Calculated properties

| Formula | Space group | Case | Method | Remark | Result | experiment |
|---|---|---|---|---|---|---|
| hexagonal ZrCo$_3$Si$_2$ (zirconium cobalt silicide) | P6/mmm, no. 191 | neutral C at an interstitial site, 36-atom cell | SOGGA11 | - | density of states within about 0.4 eV of the Fermi level 0.643 states/eV per atom | - |
| trigonal WNbS$_2$Se$_2$ | P3m1, no. 156 | neutral Nb monovacancy (next to 6 Se), 48-atom cell, from the pure elements | HSE06 | doubtful: it includes the strain energy of another functional's geometry | formation energy 4.39 eV | - |
| monoclinic Ga$_4$In$_2$Te$_5$Se | Cm, no. 8 | freestanding sheet, 1 layer | r2SCAN+D3(BJ) | - | hole mass (harmonic mean over directions) 0.363 m_e | - |
| monoclinic BaTa$_2$O$_6$ (barium tantalum oxide) | C2/m, no. 12 | W substituting for Ta, 1 in 12 | r²SCAN | - | net spin moment of the cell 1 μB | - |
| monoclinic Ta$_3$WAs$_4$ (tantalum tungsten arsenide) | Cc, no. 9 | - | r²SCAN | - | density of states within about 0.4 eV of the Fermi level 0.379 states/eV per atom; energy of mixing from WAs and TaAs in the Pnma structure -9.348 meV/atom | - |
| triclinic BiSb$_3$Ge$_2$O$_{10}$ | P1, no. 1 | - | PBEsol | - | hole mass (harmonic mean over directions) 2.132 m_e; energy of mixing from Bi2GeO5 and Sb2GeO5 in the Cmc21 structure -0.989 meV/atom | - |
| CsHg$_2$GaSe$_4$ (cesium mercury gallium selenide) | - | slab model of the (001) surface, about 9 Å thick (on the ordered crystal's own axes), with Cd for the outermost Hg | vdW-DF | - | calculated band gap 1.79 eV | - |
| monoclinic ordered Ga$_{0.375}$Al$_{0.625}$P$_{0.125}$As$_{0.875}$ | Pm, no. 6 | neutral Al monovacancy (site 2 of 5), 32-atom cell, from the pure elements | LDA | doubtful: it includes the strain energy of another functional's geometry | formation energy 4.54 eV | - |
| cubic intermetallic ScRhCuAl | F$\bar{4}$3m, no. 216 | - | PBEsol | - | density of states within about 0.4 eV of the Fermi level 0.546 states/eV per atom | - |
| HgZnSe2 | P-4m2 | Cl substituting for Se, 1 in 16 | HSE06 | doubtful: it includes the strain energy of another functional's geometry | substitution energy 0.58 eV | - |
| monoclinic ZnTiNb$_2$O$_8$ (zinc titanium niobium oxide) | P2, no. 3 | Cd substituting for Zn, 1 in 4 | PBEsol | - | substitution energy 0.72 eV | - |
| monoclinic Pb$_6$S$_5$Te | P2/m, no. 10 | Bi substituting for Te, 1 in 4 | PBEsol | - | calculated gap between filled and empty levels 0.000 eV | - |
| LiIrBi2O6 | R3 | Pb substituting for Bi (site 1 of 2), 1 in 8 | vdW-DF-cx | - | density of states within about 0.4 eV of the Fermi level 0.447 states/eV per atom | - |
| trigonal SbTeCl | P3m1, no. 156 | freestanding sheet, 1 layer | PBEsol+D3(BJ) | - | calculated band gap 1.57 eV | - |
| rhombohedral Fr$_2$HCl | R$\bar{3}$m, no. 166 | - | GAM | doubtful | hole mass (harmonic mean over directions) 3.506 m_e | - |
| tetragonal intermetallic CrPt$_2$Al | P4/mmm, no. 123 | neutral Al monovacancy, 32-atom cell, from the pure elements | r2SCAN+rVV10 | - | formation energy 2.84 eV | - |
| tetragonal Sr$_2$Sb$_2$Te (100) | I4/mmm, no. 139 | 4.3 Å film | PBEsol | - | electron affinity 3.30 eV | - |
| tetragonal intermetallic HfMoGa$_6$ | P4/mmm, no. 123 | Ta substituting for Hf, 1 in 4 | HSE06 | - | substitution energy 0.78 eV | - |
| monoclinic ordered In$_{0.4}$Ga$_{0.4}$Al$_{0.2}$N | Cm, no. 8 | neutral N self-interstitial, 30-atom cell | DSH | - | calculated gap between filled and empty levels 0.771 eV; net spin moment of the cell 1 μB; largest spin moment on one atom 0.304 μB | - |
| tetragonal intermetallic Fe$_2$Al | I4$_1$/amd, no. 141 | - | PBEsol | doubtful: the cell is unstable against strain in DFT | elastic constant C11 165.0 GPa; elastic constant C12 187.5 GPa; elastic constant C13 149.7 GPa; elastic constant C33 215.8 GPa; elastic constant C44 118.7 GPa | - |
| InGa4Al3N8 | Pm | C substituting for N (site 3 of 8), 1 in 16 | LDA | doubtful: it includes the strain energy of another functional's geometry | substitution energy 4.76 eV | - |
| triclinic Hg$_4$Mg$_2$Se$_3$Te$_3$ | P1, no. 1 | Al substituting for Hg (site 3 of 4), 1 in 12 | BEEF-vdW | - | calculated gap between filled and empty levels 0.000 eV | - |
| orthorhombic ordered Cd$_{0.25}$Zn$_{0.75}$Se | Amm2, no. 38 | Te substituting for Se (next to 2 Cd and 2 Zn), 1 in 16 | r²SCAN | - | calculated widest gap near the Fermi level 1.287 eV; calculated gap between filled and empty levels 1.287 eV | Cd0.25Zn0.75Se (alloy, F-43m): band gap = 2.46 eV (film, 15 K, photoluminescence) |
| monoclinic ordered Ta$_{0.5}$Nb$_{0.5}$W$_{0.5}$Mo$_{1.5}$ | P2$_1$/m, no. 11 | - | PBEsol | - | density of states within about 0.4 eV of the Fermi level 0.518 states/eV per atom; shear modulus (Hill average) 112.0 GPa; Young's modulus (Hill average) 293.6 GPa; Poisson's ratio (Hill average) 0.310; longitudinal speed of sound in a polycrystal 5.630 km/s; transverse speed of sound in a polycrystal 2.952 km/s | - |
| trigonal CsCu$_3$O$_2$ (cesium copper oxide) | P$\bar{3}$m1, no. 164 | Mn substituting for Cu, 1 in 18 | PBEsol | - | net spin moment of the cell 4 μB; largest spin moment on one atom 3.263 μB | - |
| Sr3MgY3S8 | R-3m | neutral Sr vacancy, 30-atom cell | r2SCAN+D3(BJ)-ATM | - | density of states within about 0.4 eV of the Fermi level 0.000 states/eV per atom | - |
| triclinic ordered Hf$_{0.5}$Ti$_{0.5}$Cr$_3$C$_2$N$_2$ | P$\bar{1}$, no. 2 | - | mBEEF | - | density of states within about 0.4 eV of the Fermi level 0.478 states/eV per atom | - |
| NaCl-type SnSe | - | Co substituting for Sn, 1 in 16 | SCAN+rVV10 | doubtful: it includes the strain energy of another functional's geometry | substitution energy 0.70 eV | - |
| hexagonal Ti$_5$As$_3$ (titanium arsenide) | P6$_3$/mcm, no. 193 | - | v2-sregTM | - | density of states within about 0.4 eV of the Fermi level 0.888 states/eV per atom | - |
| monoclinic intermetallic Fe$_3$Al$_4$ | C2/m, no. 12 | neutral Fe monovacancy (next to 7 Al and 5 Fe), 42-atom cell | r²SCAN | - | density of states within about 0.4 eV of the Fermi level 0.428 states/eV per atom; spin polarisation near the Fermi level -32.82 %; net spin moment of the cell 31.98 μB; largest spin moment on one atom 2.364 μB | - |
| monoclinic ZrPtSe$_4$ (zirconium platinum selenide) | C2/m, no. 12 | - | rev-vdW-DF2 | - | calculated smallest direct gap 0.452 eV | - |
| BaPd2Al5 | Immm | neutral H interstitial, 32-atom cell | SOGGA11 | - | density of states within about 0.4 eV of the Fermi level 0.310 states/eV per atom | - |